First-principles data

[r2SCAN+rVV10] BaSi2 (P4332), neutral N interstitial, 24-atom cell, Si-rich (remark: doubtful: it includes the strain energy of another functional's geometry): formation energy = -0.90 eV
[r2SCAN+D3(BJ)-ATM] rhombohedral V2ZnO4 (#160), neutral O vacancy (site 4 of 4), pure-element reservoirs, 28-atom supercell (remark: doubtful: it includes the strain energy of another functional's geometry): formation energy = 5.46 eV
[MS-PBEl] tetragonal InZnHf2(110) surface (#123), thickness t = 6.4 Å: work function = 3.75 eV
[r2SCAN meta-GGA] triclinic In2NAs (#1), neutral F interstitial, 24-atom host supercell: largest shift of a host atom = 0.134 Å
[SCAN+rVV10] hexagonal Ga2TeS (#186): hole mass (harmonic mean over directions) = 0.284 m_e
[r2SCAN meta-GGA] GdNbO4 (P2/c), (010) surface, 10.9 Å film: surface energy = 1.38 J/m2
[DFT (PBEsol)] hexagonal Co12NbTa3 (#187), neutral Ta-on-Co antisite defect (next to 8 Co, 1 Nb and 3 Ta), 48-atom host supercell: density of states within about 0.4 eV of the Fermi level = 1.015 states/eV per atom
[DFT (PBEsol)] USb (Pm-3m), P substituting for Sb, 1 in 16: density of states within about 0.4 eV of the Fermi level = 2.471 states/eV per atom, spin polarisation near the Fermi level = 76.71 %, net spin moment of the cell = 44.6 μB, largest spin moment on one atom = 2.329 μB
[DFT (PBEsol)] tetragonal BiLa2SbTe2 (#115), W incorporated on the Bi sublattice, 1 of 4 replaced (remark: doubtful: the moment doesn't fit the electron count, so bands are partly filled on this k-mesh): net spin moment of the cell = 2.633 μB, largest spin moment on one atom = 1.834 μB
[DFT (PBEsol)] Al2Sr3Ge2, (010) slab, thickness ≈ 7 Å, Sn substituted for the outermost Al: density of states within about 0.2 eV of the Fermi level = 0.785 states/eV per atom
[r2SCAN+SOC] TiPtCuAl (F-43m), neutral Al-on-Pt antisite, 32-atom cell: density of states within about 0.4 eV of the Fermi level = 0.401 states/eV per atom
[r2SCAN meta-GGA] chalcopyrite AlAgS2 (#122), Ru incorporated on the Al sublattice, 1 of 10 replaced: net spin moment of the cell = 1 μB, largest spin moment on one atom = 0.616 μB
[r2SCAN meta-GGA] orthorhombic Hg3Cd2S3Se2 (#44): computed band gap = 0.21 eV
[HSE06 hybrid DFT] monoclinic GaIn3P4 (#6), Ge incorporated on the P sublattice (site 3 of 4), 1 of 16 replaced: computed widest gap near the Fermi level = 0.994 eV, computed gap between filled and empty levels = 0.000 eV [experimental value: In0.75Ga0.25P (P63mc): band gap 1.6 eV (nanostructure, 10 K, photoluminescence assigned to band-to-band emission)]
[DFT (PBEsol)] cubic LuF3 (#221), neutral Lu self-interstitial, 32-atom host supercell (remark: doubtful: the result may have an error that comes from the set-up or the analysis): largest spin moment on one atom = 0.107 μB
[MS-B86bl] SiBi3S6 (Cmc21), Sb substituting for Si, 1 in 4: substitution energy = 0.54 eV
[AM05] monoclinic AgPdO2 (#10), neutral Pd vacancy (6-fold site), 24-atom host supercell: computed widest gap near the Fermi level = 0.285 eV, computed gap between filled and empty levels = 0.000 eV
[HSE06 hybrid DFT] tetragonal Co2SrN2 (#140): computed gap between filled and empty levels = 0.000 eV
[DFT (PBEsol)] trigonal Bi2Ti3HfP2 (#156): lowest optical phonon at the zone centre (negative if imaginary) = 70.89 cm⁻¹
[DFT (PBEsol)] tetragonal Al5Cr4 (#139): volume = 13.3 Å³/atom
[PET-OMat-S (machine-learned potential)] rhombohedral HgCaBr2 (#166) (remark: doubtful: it relaxed to a cell whose proportions differ from the given one's by over 8%; without LO-TO splitting): highest zone-center phonon = 223 cm-1
[r2SCAN meta-GGA] monoclinic Ti6O7 (#12): density of states within about 0.4 eV of the Fermi level = 0.390 states/eV per atom
[DFT-LDA] hexagonal Y4As3Te (#194), Cl incorporated on the Te sublattice, 1 of 6 replaced (remark: doubtful: it includes the strain energy of another functional's geometry): substitution energy = -0.13 eV
[HSE12s] orthorhombic W3TiN4(100) surface (#44), thickness t = 7.1 Å (remark: doubtful: it includes the strain energy of another functional's geometry): surface energy = 2.64 J/m2